DFT results

ZrHf₄CN₄ (space group R3m, no. 160), -2% biaxial strain parallel to (0001) / PET-MAD-S 1.6 (machine-learned potential) / elastic strain energy 11.97 meV per atom / mean in-plane stress σ∥ (positive = tensile) -8.222 GPa
GaLi₂ (space group P6₃/mmc, no. 194) / LDA / computed energy gap 0.00 eV
TiSSe, isolated sheet / WC / density of states within about 0.2 eV of the Fermi energy 0.254 states/eV per atom
rocksalt CsI, +3% biaxial strain parallel to (001) / GW (G₀W₀@PBE) / computed energy gap 5.87 eV; vs experiment: unstrained CsI (Pm-3m): band gap = 6.37 eV
Sn₂Hf₂TeS₃Se₄, isolated sheet / PBE / conduction band minimum below the vacuum level 5.72 eV
HfZrO4 (space group I41/a) / SevenNet-0 (machine-learned potential) / volume per atom 11.5 A^3/atom
NbTaNa₂O₆ (space group R3, no. 146) / PBE / computed energy gap 2.72 eV
ZrHf₄Ta₃Si₈ (space group Pmm2, no. 25) / PBE / density of states within about 0.4 eV of the Fermi energy 0.521 states/eV per atom
Co₉WTaTi (space group P3m1, no. 156) / PBEsol / enthalpy of formation -0.24 eV per atom
PbSn₂Si (space group Pmm2, no. 25), (001) plane strained biaxially by +1.5%, remaining dimensions unchanged / LDA (VWN) (remark: doubtful) / density of states within about 0.2 eV of the Fermi energy 0.164 states/eV per atom
Li₂Na₃F₅ (space group R3̄m, no. 166) / PET-MAD-S 1.6 (machine-learned potential) (remark: without LO-TO splitting) / maximum zone-center phonon frequency (no LO-TO splitting) 564 cm-1
SnGa₂CuN₄ (space group P6̄m2, no. 187) / r²SCAN / density of states within about 0.2 eV of the Fermi energy 0.193 states/eV per atom
TiFeBiPbO₆ (space group Imm2, no. 44), +2% biaxial strain parallel to (001) / r²SCAN / volume per atom 13.3 A^3/atom
Co₉NbTaTi (space group P4mm, no. 99), (100) plane strained biaxially by +1.6%, remaining dimensions unchanged / PBE / ⟨dNN⟩ 2.564 Å / smallest first-neighbour distance of tantalum 2.576 Å / maximum first-shell Ta–neighbour separation r_max 2.616 Å
Pb₄S₂SeTe (space group Cmmm, no. 65), ε_[010] = +2%, uniaxial / PBEsol / volume per atom 28.9 A^3/atom
C14 Mg₂Ca / PBEsol / volume per atom 27.6 A^3/atom; vs experiment: volume = 28.62 Å³/atom (diffraction)
Hg4ZnS2Se3 (space group Imm2) / PET-OMat-S+D3(BJ) (machine-learned potential) / bulk modulus B0 52 GPa
Co4AlGe3 (space group R3) / r²SCAN / magnetization M 0.38 μB per atom
hexagonal close-packed Ir, at 5 GPa / GFN1-xTB (tight binding) / volume per atom 15.1 A^3/atom; vs experiment: Ir (Fm-3m) at ambient pressure: volume = 14.15 Å³/atom (diffraction)
In2MnSnTe4 (space group I-42m), +1.6% biaxial strain in the (001) plane / LDA / highest spin magnetic moment among all atomic sites 3.946 Bohr magnetons
In2AlP2Sb (space group I-4m2) / r²SCAN / softest optical mode frequency at q = 0 (negative if unstable) 48.28 cm-1
Co₆SiBi₄ (space group P6₃/mmc, no. 194) / PBE / cell parameter a 5.401 Å / unit-cell parameter c 15.24 Å
Ni₃Pd₃FeMn (space group P4̄m2, no. 115) / SevenNet-l3i5 (machine-learned potential) / volume per atom 12.8 A^3/atom
rutile TiO₂ (space group P4₂/mnm, no. 136), ε_[001] = +2%, uniaxial / PBE (remark: without LO-TO splitting) / maximum zone-center phonon frequency (no LO-TO splitting) 766 cm-1; vs experiment: unstrained TiO2 (rutile, P42/mnm): highest zone-centre phonon = 826 cm⁻¹ (B2g, highest Raman-active mode)
Ni₂FeMn (space group Pmmm, no. 47), -1% biaxial strain parallel to (001) / MEAM (force field) / elastic strain energy 2.195 meV per atom / mean in-plane stress σ∥ (positive = tensile) -3.063 GPa
In₂PdPt (space group C2/m, no. 12) / PET-OMAD-S (machine-learned potential) / bulk modulus B0 128 GPa
GaIn₃N₄ (space group Pm, no. 6) / GFN1-xTB (tight binding) / volume per atom 16.1 A^3/atom
TaHfSi₂ (space group R3̄m, no. 166) / LAK / volume per atom 18.3 A^3/atom
GeGa₂Te₄ (space group I4̄m2, no. 119) / LDA / density of states within about 0.2 eV of the Fermi energy 0.582 states/eV per atom
ZrGeO4 (space group Cmmm) / revPBE / enthalpy of formation -2.25 eV per atom
SiSn (space group P3m1) / LDA / enthalpy of formation 0.17 eV per atom
HgMnSeTe (space group P3m1, no. 156) / LDA (remark: not the ground state; doubtful: it includes the strain energy of another functional's geometry) / enthalpy of formation 0.07 eV per atom